Simulation summary

HfVS4 (P-6m2), (0001)-plane biaxial strain: +1.6% / PBE+D3(BJ) / strain component in the direction normal to (0001): -0.810 %
CaSnO2Se (Amm2) / CHGNet 0.3.0 (machine-learned potential) / volume per atom: 17.9 Å3/atom
In6AlP4As3 (R3m), +0.5% axial strain in the [0001] direction / GGA-PBEsol / strain energy: 0.205 meV per atom / σ (uniaxial, tension positive): 0.519 GPa
HfSi4C5 (I-4m2) / GGA-PBEsol / formation energy: -0.12 eV atom⁻¹
Ru2NiCu (Cm) / GGA-PBE / calculated band gap E_g: 0.00 eV
Pd5NiGe3 (Amm2), +3.6% uniaxial strain along [010] / revTPSS / density of states within about 0.2 eV of the Fermi energy: 0.237 states/eV per atom
TiVO4 (I-4m2), (110)-plane biaxial strain: -1% / SevenNet-l3i5 (machine-learned potential) / volume per atom: 11.5 Å3/atom
CeYAl4 (F-43m) / GGA-PBE / ρ: 4.502 g/cm³ / mean distance to the closest neighbouring atom: 2.954 Å / unit-cell edge length a: 7.922 Å / average nearest-neighbor distance at the 16-coordinate Ce site: 3.320 Å
BaSrZr2O6 (Pmm2), +3% axial strain in the [001] direction / GGA-PBEsol / largest O–ligand distance in the first coordination shell: 2.275 Å / mean ε_trans: -0.736 %
ordered KCl0.75Br0.25 (Pmmm), (010)-plane biaxial strain: -1.2% / LDA / electron effective mass m*: 0.35 m_e
Li2TaNbO6 (P4/m) / GGA-PBEsol / lowest ω_opt(Γ) (< 0 if imaginary): -199.4 1/cm
CdSc2S4 (I-4) / GGA-PBE / ρ: 2.849 g/cm³ / mean distance to the closest neighbouring atom: 2.471 Å / unit-cell edge length a: 5.794 Å / c lattice constant: 11.48 Å / average nearest-neighbor distance at the 4-coordinate Sc site: 2.455 Å
Sn2C3Si3 (P3m1) / SevenNet-l3i5 (machine-learned potential) (remark: doubtful: it relaxed to a cell whose proportions differ from the given one's by over 8%) / volume per atom: 14.9 Å3/atom
wurtzite-derived magnesium germanium nitride, +1.5% axial strain in the [001] direction / GGA-PBEsol / largest Ge–ligand distance in the first coordination shell: 1.877 Å / mean ε_trans: -0.324 %
TiSnO4 (Cmmm) / AM05 / calculated smallest direct gap: 1.716 eV
AuSn2 (Fm-3m), at the lattice parameters of AuIn2 / GGA-PBEsol / mean distance to the closest neighbouring atom: 2.829 Å / average nearest-neighbor distance at the 4-coordinate Sn site: 2.829 Å
hafnium silicon telluride (HfSiTe), 2D slab, both in-plane lattice constants changed by +1% / r²SCAN (remark: without LO-TO splitting) / maximum zone-center phonon frequency (no LO-TO splitting): 329 1/cm
Sn2GeSi (Pmm2), -0.5% uniaxial strain along [001] / GGA-PBE / largest Ge–ligand distance in the first coordination shell: 2.675 Å / mean ε_trans: 0.149 %
K4CdP2 (R-3m), -1.6% uniaxial strain along [11-20] / GGA-PBEsol (remark: doubtful) / ε(0): 8.4
Rh2Ni (P-3m1) / LDA / formation energy: 0.06 eV atom⁻¹
BaPbTi2O6 (Pmm2), strained +4.5% in shear between [001] and [010] / PW91 (remark: doubtful) / electron effective mass m*: 0.73 m_e
ordered Ta0.5Nb0.5P (P-6) / PET-OMat-S (machine-learned potential) / formation energy: -0.38 eV atom⁻¹
Sn2CO6 (C2) / PBE0@PBE / calculated smallest direct gap: 4.465 eV
PdCu5 (C2/m), (010)-plane biaxial strain: -0.8% / MEAM (force field) / strain energy: 1.044 meV per atom / half-trace of the in-plane stress tensor (compression negative): -1.753 GPa
Ga2Al2GeO8 (C2/m), -1% uniaxial strain along [001] / GGA-PBEsol / volume per atom: 10.3 Å3/atom
wurtzite cadmium(II) telluride / SevenNet-l3i5 (machine-learned potential) / G_VRH: 11.26 GPa / Young's modulus (Voigt–Reuss–Hill average): 30.64 GPa / elastic tensor component C11: 51.80 GPa / elastic tensor component C12: 31.23 GPa / elastic tensor component C13: 26.05 GPa / elastic tensor component C33: 60.28 GPa [measured: CdTe (F-43m): shear modulus = 14.2 GPa; CdTe (zincblende, F-43m): Young's modulus = 37 GPa]
L12 Pt3Fe (Pm-3m) / LDA (remark: not the ground state) / net spin moment: 1.05 μB/atom [measured: Fe0.25Pt0.75 (alloy, Fm-3m): saturation moment per atom = 0.94 μB (4.2 K, magnetization)]
disilver sulfide (Ag2S) (Pn-3m) / PBE+D3 (remark: doubtful) / K_0: 55 GPa
In2Al4N5As (P3m1) / optB88-vdW (remark: doubtful: it includes the strain energy of another functional's geometry) / formation energy: -0.95 eV atom⁻¹
beryllium difluoride (BeF2) (Fm-3m) / PET-MAD-S 1.6 (machine-learned potential) / formation energy: -2.61 eV atom⁻¹ [measured: BeF2 (phase not stated): formation enthalpy = -1027 kJ/mol (298 K)]
AuCuSn2 (P-3m1), +1.5% biaxial strain in the (0001) plane / PET-OMat-S (machine-learned potential) / volume per atom: 22.0 Å3/atom
WPCl (P-6m2) / vdW-DF-cx (remark: doubtful: it includes the strain energy of another functional's geometry) / formation energy: -0.06 eV atom⁻¹